Calculated properties

formula & symmetry & case & observed & functional & remark & highest Γ-point phonon frequency [cm-1] \\
\hline
SiO$_2$ & P6$_5$22 & - & SiO2 (P42/mnm): highest zone-centre phonon = 966.2 cm⁻¹ (Raman) & DFT-PBEsol & without LO-TO splitting & 1239 \\
CdMgTe2 & P3m1 & - & - & DFT-PBEsol & without LO-TO splitting & 246 \\
ScTaO$_4$ & Pmn2$_1$ & - & - & SevenNet-l3i5 (machine-learned potential) & without LO-TO splitting & 954 \\
MgSnN$_2$ & R3m & on the lattice of MgGeN2 & - & DFT-PBE & without LO-TO splitting & 745 \\
LiZnPS$_4$ & I$\bar{4}$ & at 2 GPa & - & DFT-r2SCAN & without LO-TO splitting & 561 \\
Pd$_3$Bi$_2$Se$_2$ & R$\bar{3}$m & - & - & SevenNet-l3i5 (machine-learned potential) & without LO-TO splitting & 210 \\
ordered Mg$_{0.25}$Cd$_{0.25}$Zn$_{0.5}$O & Cm & - & - & MACE-MPA-0 (machine-learned potential) & without LO-TO splitting & 508 \\
SnBi & Fm$\bar{3}$m & - & - & DFT (LDA) & without LO-TO splitting & 83 \\
rhombohedral Sb$_2$Se$_3$ & R$\bar{3}$m & - & Sb2Se3 (orthorhombic Pbnm, Pnma): highest zone-centre phonon = 213.3 cm⁻¹ (single crystal, Raman spectroscopy) & PBE+D3 & without LO-TO splitting & 206 \\
zinc-blende AlN & - & +2% uniaxial strain along [001] & AlN (F-43m): highest zone-centre phonon = 646 cm⁻¹ (film, infrared spectroscopic ellipsometry) & DFT-PBE & without LO-TO splitting & 638 \\
Ba$_2$CeCrS$_6$ & P4/mmm & - & - & PET-OMat-S (machine-learned potential) & without LO-TO splitting & 359 \\
Nb$_3$GeS$_4$O & P$\bar{6}$m2 & - & - & CHGNet 0.3.0 (machine-learned potential) & without LO-TO splitting & 935 \\
Hf3MoNb2N6 & P-3m1 & - & - & MACE-MPA-0 (machine-learned potential) & without LO-TO splitting & 497 \\
ZrS$_2$ & - & freestanding sheet, -0.75% uniaxial strain along a shortest lattice vector & - & GFN1-xTB (tight binding) & without LO-TO splitting & 285 \\
2H-SnS$_2$ & - & at 3 GPa & SnS2 (P-3m1) at ambient pressure: highest zone-centre phonon = 339 cm⁻¹ (single crystal, room-temperature far-infrared reflectivity) & PBE+D3(BJ) & without LO-TO splitting & 338 \\
CuSnO3 & R32 & - & - & SevenNet-l3i5 (machine-learned potential) & without LO-TO splitting & 573 \\
MgHgZn3Se5 & R3m & - & - & PET-MAD-S 1.6 (machine-learned potential) & without LO-TO splitting & 321 \\
TiRuIrAl & P4mm & - & - & DFT-PBEsol & without LO-TO splitting & 416 \\
YTaO$_4$ & I$\bar{4}$m2 & - & YTaO4 (C2/c): highest zone-centre phonon = 825 cm⁻¹ (powder, Raman at room temperature) & DFT-PBEsol & without LO-TO splitting & 708 \\
PbSnF$_2$Br$_2$ & P4mm & - & - & PET-MAD-S 1.6 (machine-learned potential) & without LO-TO splitting & 267 \\
Ga$_3$PAs$_2$ & P3m1 & +0.75% biaxial strain in the (0001) plane & - & GFN1-xTB (tight binding) & without LO-TO splitting & 311 \\
ordered Co$_2$Hf$_{0.5}$Zr$_{0.5}$Si$_2$ & C2/m & - & - & MACE-MPA-0 (machine-learned potential) & without LO-TO splitting & 470 \\
InAl$_2$As$_3$ & P3m1 & +1.6% uniaxial strain along [0001] & - & SevenNet-l3i5 (machine-learned potential) & without LO-TO splitting & 334 \\
hexagonal-diamond Ge & - & - & highest zone-centre phonon = 299 cm⁻¹ (4-layer polytype, powder, Raman) & DFT-PBEsol & without LO-TO splitting & 289 \\
GeSSe & - & sheet, +2% biaxial strain in its plane & - & DFT-r2SCAN & without LO-TO splitting & 366 \\
ordered W$_{0.25}$Mo$_{0.75}$ & Cmmm & -4.5% uniaxial strain along [010] & - & EAM (force field) & without LO-TO splitting & 271 \\
ordered Si$_{0.5}$Sn$_{0.5}$ & P$\bar{3}$m1 & - & - & DFT-PBEsol & without LO-TO splitting & 388 \\
YIn$_5$N$_6$ & C2/m & - & - & PET-OMat-S (machine-learned potential) & without LO-TO splitting & 538 \\
RuFe$_3$Sn$_4$ & R3 & - & - & PET-OMat-S (machine-learned potential) & without LO-TO splitting & 234 \\
NaBi & P4/mmm & at 1 GPa & - & DFT-PBEsol & without LO-TO splitting & 173 \\
Cd$_2$HgS$_3$ & I$\bar{4}$m2 & +2% biaxial strain in the (001) plane, other dimensions held & - & DFT-PBEsol & without LO-TO splitting & 264 \\
Co3ZnN & Pm-3m & - & - & DFT-PBE & without LO-TO splitting & 580 \\